Calculated properties

Formula	Symmetry	System	experiment	Functional	Remark	Result
GeMoPt2Si2	-	(010)-oriented slab, ~9 Å thick, indexed on the ordered crystal's axes, outermost Si replaced by Sn	-	LDA	-	electronic DOS in a window of about ±0.2 eV centered on the Fermi energy 0.873 states/eV per atom
KLuO2	R-3m	(11-20) surface, 5.0 Å film	-	GAM	doubtful: it includes the strain energy of another functional's geometry	surface energy σ 1.25 J m-2
Mn3P	Cmcm	(001) surface, 8.6 Å thin film	bulk Mn3P (I-4): band gap = 0 eV (a metal, no gap)	HSE	not the ground state	calculated band gap 0.00 eV
LiMnNaS2	P1	neutral Li antisite on the Na site, simulation box of 30 atoms	-	r²SCAN	-	average nearest-neighbor outward relaxation at the defect site -0.009 Å; maximum displacement of a host atom from its unrelaxed position 0.064 Å
Ba5Cr5O14	P-3m1	Mo substituting for Cr (site 3 of 3), substituted fraction x = 1/5	-	HSE	not the ground state; doubtful: the run may have ended in a false, metastable or unconverged electronic or spin state	calculated max. energy gap near EF 2.073 eV; calculated energy gap between occupied and unoccupied states 2.073 eV; cell spin magnetic moment 10 Bohr magnetons
Br6KRe	R-3	Ru substituting for Re, substituted fraction x = 1/4	-	HSE	doubtful	cell spin magnetic moment 3 Bohr magnetons; maximum atom-resolved spin moment 2.131 Bohr magnetons
C4Ta3Ti	-	(11-20)-oriented slab, slab thickness ca. 8 Å, Miller indices {110} referred to the underlying cubic lattice	-	r²SCAN	-	work function φ 3.87 eV
BaCeN2	P63/mmc	(11-20) surface, 9.1 Å film	-	HSE	-	average distance from each atom to its closest neighbor 2.361 Å; slab thickness between the outermost nuclei 8.695 Å; shortest nearest-neighbor distance 2.225 Å